First-principles data

Q: What does DFT-r2SCAN give for Ga7N2P5 [I-4m2, no. 119] (+0.75% strain applied along the [001] axis)?
A: The computed lowest direct bandgap is 0.717 eV.

Q: What does HSE03 give for NaSrHgBi [F-43m] (-4.5% biaxial strain in the (001) plane, other dimensions held)?
A: The computed lowest direct bandgap is 0.446 eV.

Q: What does evGW0@PBEsol give for Ag3K3SbAs [R3m, no. 160] (under 6 GPa pressure)?
A: The computed lowest direct bandgap is 1.232 eV and the median optical transition energy is 3.251 eV.

Task: estimate the HSE06+D3 result for Ge2S3H2 [R-3] (+1.5% biaxial strain in the (0001) plane, other dimensions held).
Answer: computed lowest direct bandgap 3.875 eV, strain energy per atom 0.261 meV/atom and mean in-plane stress σ∥ (positive = tensile) 0.212 GPa

Q: What does HISS give for GeBi2Te4 [I-4m2]?
A: The computed lowest direct bandgap is 0.202 eV.
In experiments on GeBi2Te4 (R-3m), the band gap is 0.2 eV.

Task: estimate the DD-PBE0 result for C14H14N4O4 [P-1, no. 2].
Answer: computed lowest direct bandgap 4.884 eV

Q: What does DFT-HSE06 give for tin selenide (SnSe) [P21/m, no. 11]?
A: The computed lowest direct bandgap is 1.037 eV and the hole effective mass (harmonic mean over directions) is 0.146 m0.
Experimentally, SnSe (orthorhombic layered, Pnma) has a smallest direct gap of 1.06 eV (single crystal, 300 K, spectroscopic ellipsometry). Experimentally, SnSe (orthorhombic, Pnma) has a hole mass of 0.15 m_e (density-of-states).

Q: What does DFT-HSE06 give for zinc telluride (ZnTe) (sheared by +3.6% between the [110] and [001] axes)?
A: The computed lowest direct bandgap is 2.025 eV, the hole effective mass (harmonic mean over directions) is 0.252 m0, the strain energy per atom is 3.758 meV/atom and the shear component of the stress tensor is 1.151 GPa.
In the lab, unstrained ZnTe (F-43m) shows a hole mass of 0.65 m_e (298 K). In the lab, unstrained ZnTe (cubic, F-43m) shows a band gap of 2.26 eV (300 K).

Task: estimate the DD-r2SCANH result for Rb2SiSb2 [Ibam] (+1% biaxial strain in the (010) plane, other dimensions held).
Answer: computed lowest direct bandgap 1.776 eV

Q: What does EV93 give for Mg7S2Se2Te3 [R3m, no. 160] ((11-20)-plane biaxial strain: -0.75%)?
A: The computed lowest direct bandgap is 2.231 eV.

Task: estimate the mTASK result for CdLi2SiS2Se2 [C2, no. 5].
Answer: computed lowest direct bandgap 4.147 eV

Q: What does DFT-HSE06 give for Cu2AlBO4 [I-4]?
A: The computed lowest direct bandgap is 2.303 eV.

Task: estimate the DFT-HSE06 result for BTe [Fmm2, no. 42].
Answer: computed lowest direct bandgap 3.174 eV

Q: What does revM11 give for Al4GaInSb4As2 [Cm, no. 8]?
A: The computed lowest direct bandgap is 5.170 eV.

Task: estimate the DFT-PBEsol result for Zn5BeSe2Te4 [P3m1, no. 156].
Answer: computed lowest direct bandgap 0.777 eV

Q: What does HSE06+D3(BJ) give for C12H12S4 [P21/c, no. 14] (under 0.5 GPa pressure)?
A: The computed lowest direct bandgap is 2.342 eV.